With rigid-ion Morse (force field), we obtain for O2Zr [Pca2_1, #29] (under uniaxial strain of -2.4% in the [100] direction) an E_strained − E_unstrained of 8.812 meV atom⁻¹ and a σ (uniaxial, tension positive) of -10.40 GPa. With DFT (PBE), we obtain for a sheet of NbSSe (remark: doubtful) an electron work function of 6.01 eV. With DFT (PBE), we obtain for Co4Rh11Zn [P2/m, #10] a largest local spin magnetic moment μ_spin of 1.020 Bohr magnetons. Calculations on GePb2Sn [R3m, #160] with DFT (PBE) yield a lowest zone-center optical phonon frequency (negative if imaginary) of 24.86 cm⁻¹. With DFT (PBE), we obtain for beta-BW (P = 20 GPa) a density of states N(E) averaged over approximately E_F ± 0.2 eV of 0.376 states/eV per atom and a Fermi velocity averaged over the Fermi surface of 7.068 10⁵ m/s. Calculations on CoPtCu2 [Cmmm] with MACE-MPA-0 (machine-learned potential) yield a lowest zone-center optical phonon frequency (negative if imaginary) of 76.46 cm⁻¹. With r2SCAN meta-GGA, we obtain for MgO5Zn4 [Imm2, #44] (under uniaxial strain of -1.2% in the [010] direction) a first-shell O bond distance (max.) of 1.978 angstrom and an avg. transverse strain ε_T of 0.440 %. With MACE-MPA-0 (machine-learned potential), we obtain for AsGa [P6_3/mmc, #194] a B_0 of 71 GPa. In experiments on AsGa (cubic, F-43m), the bulk modulus is 75 GPa. Calculations on AlGa2O6Sc [P1, #1] (+1.5% (100) biaxial strain, out-of-plane dimension fixed) with DFT (PBEsol) yield an electron effective mass m* of 0.34 m_e. With DFT-LDA, we obtain for Al2SeTe [P6_3mc, #186] (remark: without LO-TO splitting) a highest phonon wavenumber at q = 0 (without LO–TO splitting) of 447 cm⁻¹. Calculations on super-Cmcm InSb (under uniaxial strain of +1.6% in the [001] direction) with DFT (PBEsol) yield a mean atomic volume of 27.3 Å3/atom. Experimentally, unstrained InSb (F-43m) has a volume of 33.98 Å³/atom (diffraction). With PET-MAD-S 1.6 (machine-learned potential), we obtain for MoN2Ti [P-3m1, #164] a mean atomic volume of 9.9 Å3/atom.